DFT results

Calculations on monoclinic GdTa3O9(10-2) (space group P21/m, monoclinic) with r2SCAN yield a γ_surf of 0.89 J/m2. With the study of a defect in HSE06 (with r²SCAN+rVV10's lattice and size correction), we obtain for a H interstitial defect (H_i) in monoclinic CaHgMo2O8 (space group P21/c, monoclinic) an E_A − E_VBM of the defect (HSE06) of 3.91 eV, a HSE06 energy separation between the deepest defect level and the nearest band edge of 1.35 eV, a HSE06 donor level of H_i below the conduction band minimum of 1.35 eV and a formation energy of interstitial H⁺ at the valence band maximum (HSE06, relative to H2 gas) of -2.06 eV. With r²SCAN+U, we obtain for MnSn(BO3)2 (space group R-3) a largest site-resolved magnetic moment of 4.33 μ_B, a magnetization of 0.00 T and a min(E_non-FM) − E_FM of -1 meV per magnetic atom. When MnSn(BO3)2 (R-3) is measured, the saturation moment per atom is 0.502 μB (powder, in a saturating field, 1.8 K, saturation magnetization in fields up to 14 T). Calculations on trigonal Cd3Sn2TeI6Br2 (space group P-3m1, trigonal) with r²SCAN+rVV10 yield a magnetic moment per atom of 0.00 μB/atom. Calculations on orthorhombic KCuAu4(201) (space group Cmmm, orthorhombic) with r2SCAN yield a γ_surf of 0.79 J/m2. With r2SCAN, we obtain for orthorhombic Ta3NbSi2(113) (space group Fmm2, orthorhombic) a γ_surf of 2.69 J/m2. With r2SCAN, we obtain for a neutral Se vacancy (V_Se) in monoclinic CaLu2HfSe6 (space group C2/m, monoclinic) (in the selenium-rich limit) a defect formation enthalpy ΔH_f of 4.65 eV. Calculations on trigonal GaGeAsO6(0001) (space group P312, trigonal) (atoms: as cut) with r²SCAN+rVV10 yield an ionization potential (semilocal DFT) of 6.80 eV and an electron affinity E_ea calculated with a semilocal XC functional of 4.17 eV. With r2SCAN, we obtain for tetragonal YScGa (space group I4/mmm, tetragonal) a mean atomic volume of 24.1 Å³/atom. With r2SCAN, we obtain for RbSr6InNb16O32 (space group Pm) an area-weighted mean surface energy from the Wulff construction of 0.55 J/m2, a fraction of the Wulff shape covered by the predominant {hkl} family of 75 %, a Wulff shape flatness of 5.63, an elongation of the Wulff shape of 1.03, a degree of sphericity of the equilibrium crystal habit of 0.57 and an E_form (5 nm NP) of -2.671 eV atom⁻¹. With r2SCAN, we obtain for ZnIr2S4 (space group C2/m) a mean atomic volume of 17.3 Å³/atom. Calculations on K5In4I9 (space group I4/mmm) with r²SCAN+rVV10 yield a magnetic moment per atom of 0.00 μB/atom.